Task: estimate the PBE result for Y2GaN3 (P-3m1).
Answer: density 6.140 g/cm³, mean distance to the nearest neighbour 2.332 Å, lattice constant a 3.372 Å, lattice constant c 7.950 Å and mean distance from Ga to its 6 nearest neighbours 2.272 Å

Experiment gives Co2LaGe2 (I4/mmm) a = 4.11, c = 10.26 Å (powder X-ray diffraction).
Task: estimate the PBE result for Co₂LaGe₂ (I4/mmm).
Answer: density 7.737 g/cm³, mean distance to the nearest neighbour 2.528 Å, lattice constant a 4.065 Å, lattice constant c 10.44 Å and mean distance from Co to its 4 nearest neighbours 2.359 Å

Task: estimate the PBEsol result for Y₃Ge₂F (P4̄m2).
Answer: density 5.176 g/cm³, mean distance to the nearest neighbour 2.600 Å, lattice constant a 3.944 Å, lattice constant c 8.886 Å and mean distance from Ge to its 8 nearest neighbours 2.988 Å

Q: What does PBEsol give for RuTiLaKO₆ (P4mm) (1 + 1 superlattice)?
A: The density is 5.948 g/cm³, the mean distance to the nearest neighbour is 2.067 Å, the lattice constant a is 3.867 Å, the lattice constant c is 7.897 Å, the mean distance from Ru to its 6 nearest neighbours is 1.957 Å and the mean distance from Ti to its 6 nearest neighbours is 1.956 Å.

Task: estimate the PBEsol result for CrSiMo₂N₄ (P3̄m1) (2 + 2 superlattice).
Answer: density 7.674 g/cm³, mean distance to the nearest neighbour 2.036 Å, lattice constant a 2.731 Å, lattice constant c 21.98 Å, mean distance from Cr to its 6 nearest neighbours 2.015 Å and mean distance from Si to its 6 nearest neighbours 1.981 Å

Task: estimate the PBEsol result for LaScTaNbO8 (I-4) (1 + 1 superlattice).
Answer: density 6.624 g/cm³, mean distance to the nearest neighbour 1.956 Å, lattice constant a 5.187 Å, lattice constant c 10.92 Å, mean distance from Nb to its 4 nearest neighbours 1.878 Å and mean distance from Ta to its 4 nearest neighbours 1.885 Å

Task: estimate the PBE+D3(BJ) result for WTaSe₂S₂ (P3m1) (4 + 4 superlattice).
Answer: density 8.431 g/cm³, mean distance to the nearest neighbour 2.501 Å, lattice constant a 3.286 Å, lattice constant c 24.73 Å, mean distance from S to its 3 nearest neighbours 2.450 Å and mean distance from Se to its 3 nearest neighbours 2.552 Å

Q: What does r2SCAN give for Pb₂Sn₂Se₂TeS (P4/mmm) (2 + 2 superlattice)?
A: The density is 6.904 g/cm³, the mean distance to the nearest neighbour is 3.001 Å, the lattice constant a is 4.357 Å, the lattice constant c is 24.56 Å, the mean distance from Te to its 6 nearest neighbours is 3.123 Å and the mean distance from S to its 6 nearest neighbours is 3.032 Å.

Task: estimate the PBEsol result for ScGaInN3 (Pm) (1 + 1 superlattice).
Answer: density 5.500 g/cm³, mean distance to the nearest neighbour 2.020 Å, lattice constant a 5.895 Å, lattice constant b 3.378 Å, lattice constant c 8.233 Å and β of the conventional cell 90.04 °

Q: What does rVV10 give for PbSnSSe (Pm) (2 + 2 superlattice)?
A: The density is 6.408 g/cm³, the mean distance to the nearest neighbour is 2.907 Å, the lattice constant a is 4.331 Å, the lattice constant b is 4.284 Å, the lattice constant c is 12.21 Å and the β of the conventional cell is 91.13 °.

Task: estimate the PBEsol result for Zn₂HgCdSe₂Te₂ (Pc) (2 + 2 superlattice).
Answer: density 6.328 g/cm³, mean distance to the nearest neighbour 2.535 Å, lattice constant a 7.435 Å, lattice constant b 8.611 Å, lattice constant c 7.452 Å and β of the conventional cell 109.5 °

Q: What does PBEsol give for CuMgO₂ (P6̄m2)?
A: The density is 4.609 g/cm³, the mean distance to the nearest neighbour is 2.015 Å, the lattice constant a is 3.490 Å, the lattice constant c is 4.095 Å and the mean distance from Cu to its 5 nearest neighbours is 2.028 Å.

Q: What does PBEsol give for W₂Nb (Fmmm)?
A: The density is 15.75 g/cm³, the mean distance to the nearest neighbour is 2.725 Å, the lattice constant a is 3.178 Å, the lattice constant b is 4.507 Å, the lattice constant c is 13.56 Å and the mean distance from Nb to its 8 nearest neighbours is 2.774 Å.

Task: estimate the r²SCAN+rVV10 result for Sn₂Ge₂SSeTe₂ (Pm) (4 + 4 superlattice).
Answer: density 5.649 g/cm³, mean distance to the nearest neighbour 2.687 Å, lattice constant a 4.711 Å, lattice constant b 4.071 Å, lattice constant c 22.95 Å and β of the conventional cell 90.40 °

Task: estimate the PBE result for Sn₂RbCsBr₆ (P4/mmm) (1 + 1 superlattice).
Answer: density 3.837 g/cm³, mean distance to the nearest neighbour 3.173 Å, lattice constant a 5.867 Å, lattice constant c 11.76 Å, mean distance from Cs to its 12 nearest neighbours 4.175 Å and mean distance from Rb to its 12 nearest neighbours 4.127 Å

Task: estimate the PBE result for Cd₃MgSe₂S₂ (P4̄2m) (2 + 2 superlattice).
Answer: density 4.469 g/cm³, mean distance to the nearest neighbour 2.558 Å, lattice constant a 6.011 Å, lattice constant c 12.00 Å, mean distance from S to its 4 nearest neighbours 2.558 Å and mean distance from Se to its 4 nearest neighbours 2.648 Å